{"compound": "cubic BaZrO3", "system": "uniaxial strain ε = -1% along [111]", "method": "LDA", "E(ε) − E(0) [meV atom⁻¹]": 1.070, "applied uniaxial stress (σ > 0 for tension) [GPa]": -2.403}
{"compound": "AlB5Sb6", "space_group": "P-62m", "method": "r2SCAN+rVV10", "average DOS within approximately ±0.4 eV of the Fermi level [states/eV per atom]": 0.111}
{"compound": "SnPb3S4", "space_group": "Cmmm", "method": "LDA", "mean atomic volume [A^3/atom]": 25.0}
{"compound": "HfSnSSe3", "space_group": "P3m1", "method": "GW (G0W0@LDA)", "theoretical E_g^dir [eV]": 1.635}
{"compound": "BiScO3", "space_group": "R-3c", "method": "r²SCAN", "remark": "without LO-TO splitting", "highest optical phonon frequency at Γ [cm⁻¹]": 679}
{"compound": "FePd3", "space_group": "P4/mmm", "method": "EAM (force field)", "remark": "not the ground state", "incompressibility [GPa]": 186, "observed": "FePd3 (atomically ordered cubic (Cu3Au type), Pm-3m): bulk modulus 183 GPa (high-pressure powder neutron diffraction)"}
{"compound": "Ga4NPAs2", "space_group": "R3m", "system": "on the lattice of Al4NPAs2", "method": "LDA", "theoretical band gap [eV]": 0.00}
{"compound": "zinkosite (ZnSO4)", "system": "uniaxial strain ε = +0.8% along [010]", "method": "PBEsol", "unit cell dimension a [Å]": 8.601, "b [Å]": 6.731, "unit-cell edge length c [Å]": 4.764, "mass density [g cm⁻³]": 3.888, "mean nearest-neighbour distance [Å]": 1.566, "shortest S–X distance (X in the first shell) [Å]": 1.475, "observed": "ZnSO4 (Pnma): a = 8.58, b = 6.73, c = 4.77 Å (diffraction, on the paper's own axes); unstrained ZnSO4 (Pnma): density 3.8 g/cm³"}
{"compound": "TiNbCAl", "space_group": "R3m", "method": "PET-MAD-S 1.6 (machine-learned potential)", "remark": "without LO-TO splitting", "highest optical phonon frequency at Γ [cm⁻¹]": 658}
{"compound": "CsW2O6", "space_group": "Fd-3m", "system": "+3% biaxial strain in the (001) plane", "method": "PBE", "mass density [g cm⁻³]": 6.717, "mean nearest-neighbour distance [Å]": 2.101, "shortest Cs–X distance (X in the first shell) [Å]": 3.224, "d_max from Cs to its first coordination shell [Å]": 3.428, "strain along the (001) plane normal [%]": -2.186}
{"compound": "Ga5AlN6", "space_group": "P31m", "method": "PBE", "remark": "without LO-TO splitting", "highest optical phonon frequency at Γ [cm⁻¹]": 670}
{"compound": "Sc4InN5", "space_group": "I4/m", "system": "-1% biaxial strain in the (001) plane", "method": "r²SCAN", "strain along the (001) plane normal [%]": 0.671}
{"compound": "Pb3ZrTi2O9", "space_group": "Pmm2", "system": "ε_biax = +1% in the (001) plane", "method": "PBEsol", "mean atomic volume [A^3/atom]": 13.4}
{"compound": "Al3AsSb2", "space_group": "P-4m2", "system": "uniaxial strain ε = +2.25% along [001]", "method": "PET-OMat-S (machine-learned potential)", "E(ε) − E(0) [meV atom⁻¹]": 2.529, "applied uniaxial stress (σ > 0 for tension) [GPa]": 1.323}
{"compound": "Ga2AlP3", "space_group": "Cc", "method": "PBE+D3", "remark": "doubtful: it includes the strain energy of another functional's geometry", "total energy with respect to the Imm2-ordered phase [meV atom⁻¹]": 0.013}
{"compound": "Pd6GeSi2", "space_group": "P-6", "method": "SCAN", "remark": "doubtful: the k-mesh, or the interpolation on it, may be too coarse", "average DOS within approximately ±0.2 eV of the Fermi level [states/eV per atom]": 0.197}